Calculated properties

Bi₂Sb₂SeTe₅, neutral Bi antisite on the Sb site (Bi_Sb) in a sheet, supercell size: 20 atoms
functional: PW91
E_vac − E_VBM: 5.2 eV

PbSe in Cmcm, sheet, 2 layers
functional: DFT-LDA
E_vac − E_VBM: 4.6 eV

Pb₃SeTe₂ in P3̄m1, #164, (101̄0) surface, t_film = 7.9 Å
functional: HSE06@PBE
E_vac − E_VBM: 5.0 eV

InGaMgO4 in R3m, (11-20) surface, 6.7 Å film
functional: DFT-LDA
E_vac − E_VBM: 6.3 eV

Al₅NP₄ in Imm2, #44, (100) surface, t_film = 5.6 Å
functional: PBE+D3(BJ)
E_vac − E_VBM: 5.3 eV

BaTlSiH in P3m1, #156, (112̄0) surface, t_film = 6.8 Å
functional: DFT (PBEsol)
E_vac − E_VBM: 3.8 eV

MoS₂, 2D form
functional: rVV10
E_vac − E_VBM: 6.1 eV

zinc-blende GaP in F-43m, (110) surface, 7.8 Å film
functional: HSE06@PBE
E_vac − E_VBM: 5.8 eV
experiment: ionisation energy = 6.01 eV ((110) face)

W4Se7S, sheet
functional: DFT (PBE)
remark: doubtful
E_vac − E_VBM: 5.1 eV

BiSeI in Pnma, #62, (010) surface, t_film = 8.4 Å
functional: DFT (PBEsol)
E_vac − E_VBM: 5.7 eV
experiment: BiSeI (Pnma): ionisation energy = 6.3 eV (approximate; BiOI contamination observed on sample surface)

LaTaO4 in P2/c, (010) surface, 5.7 Å film
functional: HSE06@PBE
E_vac − E_VBM: 7.9 eV

hexagonal Rb₃Sb, (0001) surface, t_film = 5.6 Å
functional: PW91
E_vac − E_VBM: 1.2 eV
experiment: Rb3Sb (P63/mmc): ionisation energy = 2.2 eV (film, effective photoemission threshold of photocathode)